orthorhombic magnesium cadmium tin oxide MgCd₂SnO₄ [Amm2], -2% uniaxial strain along [010]; PBE+D3(BJ); direction-averaged hole mass mh (harmonic mean) 0.583 m_0; strain energy 1.795 meV atom⁻¹; σ_uniaxial (tensile > 0) -1.300 GPa
tetragonal HfSi₅N₈ [I4̄]; PBEsol; average volume per atom 10.5 Å³/atom
hexagonal intermetallic HfMn₂ [P6₃/mmc], +2% biaxial strain in the (11-20) plane; PET-MAD-S 1.6 (machine-learned potential); average volume per atom 14.0 Å³/atom; vs experimental value: unstrained HfMn2 (P63/mmc): volume 14.79 Å³/atom (diffraction)
orthorhombic ordered GaP₀.₂₅As₀.₇₅ [Amm2], +1.5% biaxial strain in the (001) plane; LDA; direction-averaged hole mass mh (harmonic mean) 0.063 m_0
orthorhombic lead lanthanum niobium oxide Pb₂LaNbO₆ [Pmm2], -1% uniaxial strain along [001]; PBE (remark: doubtful); direction-averaged hole mass mh (harmonic mean) 0.982 m_0
tetragonal NaAsTe₂ [P4/mbm], at 3 GPa; PBEsol; average volume per atom 23.7 Å³/atom
monoclinic silver copper oxide Ag₃Cu₅O₄ [Cm], +1.6% uniaxial strain along [001]; PBEsol; average volume per atom 14.1 Å³/atom
trigonal tantalum niobium nitride Ta₂NbN₃ [P3], -0.8% uniaxial strain along [11-20]; r2SCAN; unit cell dimension a 5.217 Å; unit-cell parameter c 5.827 Å; density ρ 12.08 g cm⁻³; mean nearest-neighbour distance 2.080 Å; shortest bond length from Nb to its first coordination sphere 2.044 Å; longest Nb bond length in the first coordination shell 2.185 Å
trigonal intermetallic PtNiAl₃ [P3m1], at 16 GPa; r2SCAN; average volume per atom 13.5 Å³/atom
PbGeCTe, ultrathin sheet, -2% biaxial strain in its plane; PBEsol; strain energy 16.02 meV atom⁻¹; average in-plane stress (tensile positive) -5.634 N/m
C15 LaAl₂, at 4.5 GPa; PBEsol+D3(BJ)+SOC; density of states within about 0.2 eV of the Fermi energy 0.596 states/eV per atom
AlBP2 [P-3m1], at 4 GPa; PBE+D3(BJ); (V − V0)/V0 -8.938 %
cubic perovskite CaHfO3 [Pm-3m], at 3 GPa; LDA (remark: doubtful); direction-averaged hole mass mh (harmonic mean) 1.195 m_0
orthorhombic ordered Ge₀.₅Si₀.₅O₂ [Fmmm]; LDA; electron effective mass m* 0.54 m_0
orthorhombic gallium aluminum nitride Ga₂AlN₃ [Imm2], +2% uniaxial strain along [010]; HSE06@PBE; calculated minimum direct band gap 3.692 eV; vs experimental value: Ga2AlN3 (alloy, P63mc): band gap 4.09 eV (film, photoluminescence peak)
orthorhombic intermetallic Cu₂CoAg [Pmmm]; PBE; E_f 0.22 eV atom⁻¹
orthorhombic lanthanum manganese arsenide La₄Mn₅As₈ [Amm2]; PBE; E_f -0.75 eV atom⁻¹
trigonal ordered In₀.₅Ga₀.₅Bi [P3m1]; PBE; average volume per atom 36.8 Å³/atom
rhombohedral magnesium cadmium tin oxide MgCdSn₂O₆ [R3]; PBEsol; average volume per atom 12.1 Å³/atom
cubic HfO2 [Fm-3m]; PBE; E_f -3.54 eV atom⁻¹; vs experimental value: HfO2 (phase not stated): formation enthalpy -271 kcal/mol (298 K)
tetragonal intermetallic MnFePt₆ [P4/mmm], +0.5% uniaxial strain along [110]; PET-OMat-S (machine-learned potential); average volume per atom 15.0 Å³/atom
tetragonal intermetallic TaW₆ [I4/mmm], +1.5% biaxial strain in the (001) plane; PET-MAD-S 1.6 (machine-learned potential); average volume per atom 16.5 Å³/atom
monoclinic intermetallic AuIn₃ [C2/m]; PBEsol; density of states within about 0.2 eV of the Fermi energy 0.412 states/eV per atom
fluorite-type PtGa₂; PBE; density of states within about 0.2 eV of the Fermi energy 0.425 states/eV per atom; mean magnitude of the group velocity on the Fermi surface 9.737 10⁵ m/s; GH 21.68 GPa; Young's modulus (Voigt–Reuss–Hill average) 61.01 GPa; elastic constant C11 130.2 GPa; elastic constant C12 99.42 GPa